Calculated properties

Formula & Symmetry & experimental value & Theory & Volume [Å³ per atom] \\
\hline
BAsS4 & I-4 & - & r²SCAN & 21 \\
orthorhombic bismuth selenide & - & volume = 28.11 Å³/atom (diffraction) & r²SCAN+D4 & 29 \\
CaK$_{2}$Ge$_{2}$Te$_{2}$O$_{12}$ & P$\bar{3}$, trigonal & - & HSE06+D3 & 13 \\
IrRh$_{6}$Mg & Fm$\bar{3}$m, cubic & - & r²SCAN & 14 \\
BiTh$_{2}$AcSb$_{2}$ & P$\bar{3}$m1, trigonal & - & r²SCAN & 35 \\
AgSc$_{4}$C$_{2}$I & P$\bar{6}$m2, hexagonal & - & r²SCAN+rVV10 & 18 \\
RhTcLi$_{4}$Si$_{2}$ & R3m, rhombohedral & - & r²SCAN & 13 \\
calcium cyanamide (CaCN$_{2}$) & R$\bar{3}$m, rhombohedral & volume = 14.54 Å³/atom (diffraction) & r²SCAN+rVV10 & 14 \\
cadmium chloride (CdCl$_{2}$) & R$\bar{3}$m, rhombohedral & volume = 24.94 Å³/atom (diffraction) & r²SCAN+rVV10 & 25 \\
Cs3AsO4 & R3m & Cs3AsO4 (Pnma): volume = 23.30 Å³/atom (diffraction) & r²SCAN & 24 \\
Be$_{3}$Cu$_{2}$Hf & P6/mmm, hexagonal & - & r²SCAN & 11 \\
1T-palladium ditelluride & - & volume = 23.90 Å³/atom (113 K, diffraction) & r²SCAN & 25 \\
InCsBr$_{4}$ & Pnma, orthorhombic & - & r²SCAN+rVV10 & 39 \\
CuRbS & Cmcm, orthorhombic & - & r²SCAN+rVV10 & 27 \\
BeCaAs$_{2}$ & P4/nmm, tetragonal & - & r²SCAN+rVV10 & 19 \\
SnMg$_{2}$SiP$_{4}$ & I$\bar{4}$, tetragonal & - & r²SCAN & 23 \\
GaZnLuO$_{4}$ & P2/m, monoclinic & - & r²SCAN & 12 \\
Rh$_{6}$ThYH$_{2}$ & Fm$\bar{3}$m, cubic & - & r²SCAN & 14 \\
TiCdCu₂Se₄ & I4̄2m, No. 121 & - & r²SCAN+rVV10 & 23 \\
Ag$_{4}$Sc & I4/m, tetragonal & volume = 17.58 Å³/atom (diffraction) & r²SCAN & 18 \\
CaLiN & P4$_{2}$/mmc, tetragonal & - & r²SCAN & 15 \\
WNaO$_{2}$N & P2$_{1}$2$_{1}$2$_{1}$, orthorhombic & - & r²SCAN+rVV10 & 12 \\
PaTlOBr$_{4}$ & C2/m, monoclinic & - & r²SCAN+rVV10 & 30 \\
Tl$_{2}$HgAu$_{4}$ & R$\bar{3}$m, rhombohedral & - & GGA-PBEsol & 22 \\
Ni5Te4 & Pmm2 & - & r²SCAN & 19 \\
Ir$_{3}$HfB & Pm$\bar{3}$m, cubic & - & r²SCAN & 14 \\
InCdTe$_{2}$ & I$\bar{4}$2m, tetragonal & - & r²SCAN+rVV10 & 33 \\
La$_{2}$CF & R$\bar{3}$m, rhombohedral & - & r²SCAN & 20 \\
MgCu3Al4Sn & I-4m2 & - & r²SCAN & 17 \\
La4BiO4(SO4)(OH)S2 & Pm & - & r²SCAN & 17 \\
silver bromide (AgBr) & P6$_{3}$/mmc, hexagonal & AgBr (Fm-3m): volume = 24.04 Å³/atom (diffraction) & r²SCAN & 24 \\
WNb$_{5}$ & P4/mmm, tetragonal & - & r²SCAN & 18 \\